Calculated properties

r2SCAN gives Be4OS3 (Pmn21) a formation energy of -1.53 eV per atom. r2SCAN gives trigonal Fe5Ni (P-3m1) a formation energy of -0.04 eV per atom. r2SCAN predicts that cubic TiMnFe4 (F-43m) has a formation energy of -0.12 eV per atom. r2SCAN predicts that trigonal MgZn4Se5 (P3m1) has a formation energy of -0.96 eV per atom. r2SCAN+rVV10 gives PbFCl-type LaSF a formation energy of -3.50 eV per atom. r2SCAN+rVV10 predicts that monoclinic ZnC2O4 (P21/c) has a formation energy of -1.37 eV per atom. As measured, it has a formation enthalpy of -984.7 kJ/mol, or -1.458 eV/atom (powder). r2SCAN predicts that Heusler Co2FeGe (Fm-3m) has a formation energy of -0.21 eV per atom. In the lab, Co2FeGe (Fm-3m) shows a formation enthalpy of -46 kJ/mol (give or take 0.022, at 298 K, by direct synthesis calorimetry). r2SCAN predicts that orthorhombic TaFeSi (Pnma) has a formation energy of -0.53 eV per atom. r2SCAN+rVV10 predicts that monoclinic Cd2Ge2As3P (C2) has a formation energy of -0.14 eV per atom. r2SCAN gives hexagonal CaAgTl (P-6m2) a formation energy of -0.35 eV per atom. r2SCAN predicts that monoclinic Sc5HfN5 (C2/m) has a formation energy of -1.97 eV per atom. r2SCAN+D4 gives hexagonal WMo3Se8 (P-6m2) a formation energy of -0.72 eV per atom. r2SCAN gives rhombohedral Na2Cd3F8 (R-3m) a formation energy of -2.57 eV per atom. r2SCAN+rVV10 gives monoclinic RaGeS3 (P21/c) a formation energy of -1.32 eV per atom. r2SCAN gives tetragonal Nb5Sb4 (I4/m) a formation energy of -0.37 eV per atom. r2SCAN predicts that rhombohedral BaZr(BO3)2 (R-3c) has a formation energy of -3.18 eV per atom. r2SCAN predicts that Cu2GaBSe4 (I-4) has a formation energy of -0.37 eV per atom. r2SCAN gives hexagonal Hf3C2S (P63/mmc) a formation energy of -1.36 eV per atom. r2SCAN predicts that SrNi5P2 (Immm) has a formation energy of -0.57 eV per atom. r2SCAN gives trigonal Mg3Se2S (P-3m1) a formation energy of -1.52 eV per atom. r2SCAN predicts that Ti4GaC3 MAX phase has a formation energy of -0.94 eV per atom. r2SCAN+rVV10 gives trigonal SrAs2O6 (P-31m) a formation energy of -2.00 eV per atom. r2SCAN predicts that pabstite (BaSnSi3O9) has a formation energy of -2.89 eV per atom. r2SCAN+rVV10 gives tetragonal Ta2Cu (I4/mcm) a formation energy of 0.03 eV per atom. r2SCAN gives rock-salt SrO (Fm-3m) a formation energy of -2.98 eV per atom. Experiment gives it a formation enthalpy of -592 kJ/mol (NaCl type, 298 K). r2SCAN predicts that monoclinic Ca2Sn3O8 (C2/m) has a formation energy of -2.34 eV per atom. r2SCAN gives tetragonal BaS3 (P-421m) a formation energy of -1.28 eV per atom. r2SCAN predicts that tetragonal MnAl3 (I4/mmm) has a formation energy of -0.22 eV per atom. Experimentally, MnAl3 (phase not stated) has a formation enthalpy of -15.3 kcal/mol (298 K). r2SCAN predicts that rhombohedral Y4Mg3O9 (R32) has a formation energy of -3.28 eV per atom. r2SCAN predicts that cubic spinel ZnIn2O4 has a formation energy of -1.76 eV per atom. r2SCAN predicts that cubic Zr3TaC4 (Pm-3m) has a formation energy of -0.93 eV per atom. r2SCAN predicts that rhombohedral Mg2InSbO6 (R3) has a formation energy of -2.25 eV per atom.